beta-SeCl₄; r2SCAN; volume per atom 29 Å3/atom [measured: volume = 27.18 Å³/atom (diffraction)]
seligmannite (PbCuAsS₃); LDA; E_f -0.3 eV atom⁻¹